At the HSE06 level, ZnSbO2F (P21/m, no. 11) shows a computed direct gap Eg,dir of 4.115 eV. At the PBEsol level, MgHg3S4 (P3m1) (remark: without LO-TO splitting) shows a maximum zone-center phonon frequency (no LO-TO splitting) of 338 1/cm. At the r2SCAN level, BaPd (R-3m, no. 166) (remark: doubtful) shows a lowest optical-branch frequency at the BZ center (negative for an imaginary mode) of 48.50 1/cm, a phonon contribution to the basal-plane electrical resistivity at 300 K of 23.24 uOhm cm, a c-axis ρe-ph at 300 K of 21.74 uOhm cm, an electron-phonon interaction constant lambda of 0.086 and an electron MFP at 300 K of 31.22 nm. According to r²SCAN+D3(BJ), HfTeSe (C2/m, no. 12) (at 6 GPa) has a lattice parameter a of 13.68 angstrom, a unit-cell edge length b of 3.738 angstrom, a c-axis length of 6.466 angstrom, a density ρ of 8.662 g/cm^3, an average nearest-neighbour interatomic distance of 2.692 angstrom and a shortest bond length from Te to its first coordination sphere of 2.831 angstrom. According to PBEsol, SrZrSi2O7 (C2, no. 5) has a V/N of 12.9 Å3/atom. In experiments on SrZrSi2O7 (P21/c), the volume is 13.28 Å³/atom (295 K, diffraction). According to Stillinger-Weber (force field), ordered Cd0.75Hg0.25Te (Pmm2, no. 25) has a lowest optical-branch frequency at the BZ center (negative for an imaginary mode) of 46.15 1/cm. According to r²SCAN+SOC, K3InBr4 (I4/mmm, no. 139) (+2.4% biaxial strain in the (001) plane) has a V/N of 37.7 Å3/atom. According to rev-vdW-DF2, Ti4RhAg (P4/mmm, no. 123) has a ΔHf of -0.34 eV per atom. According to HSE06, ScTiSnN (P-3m1, no. 164) has a V/N of 15.5 Å3/atom. According to PBEsol, Cd6S5Se (C222, no. 21) has a bulk modulus B of 60 GPa. At the PBEsol level, Sc5Co4Pt (P4/mmm, no. 123) shows a ΔHf of -0.53 eV per atom. At the rVV10 level, HfTiZr2S6Se2 (Cm, no. 8) shows a ΔHf of -1.53 eV per atom. At the PET-OMat-S (machine-learned potential) level, Heusler MnCo2Si (Fm-3m, no. 225) shows a lowest optical-branch frequency at the BZ center (negative for an imaginary mode) of 242.0 1/cm. According to PET-MAD-S 1.6 (machine-learned potential), Ca3S2Se (P-3m1) (-2.4% biaxial strain in the (10-10) plane) has a lattice thermal conductivity at 300 K, averaged over x, y and z of 10.40 W/(m K), an in-plane (⊥ c) lattice thermal conductivity at 300 K of 10.97 W/(m K), a phonon thermal conductivity along the c-axis at 300 K of 9.262 W/(m K) and a mean phonon thermal conductivity κph at 300 K, excluding phonon-isotope scattering of 10.94 W/(m K). According to PET-OMat-S (machine-learned potential), ZrPdTe4 (P-3m1) has a ΔHf of -0.60 eV per atom. At the PET-OMat-S (machine-learned potential) level, K2YBiSeS3 (Pm, no. 6) shows a Hill shear modulus of 24.02 GPa, a VRH Young's modulus of 59.56 GPa, a highest Γ-point phonon frequency of the simulation cell of 242.7 1/cm, an excess enthalpy over a mechanical mixture of P2/m K2YBiS4 and P2/m K2YBiSe4 of 7.27 meV atom⁻¹, a Poisson's ratio νH in the Hill approximation of 0.240 and a longitudinal sound speed in the polycrystalline material of 4.136 km/s.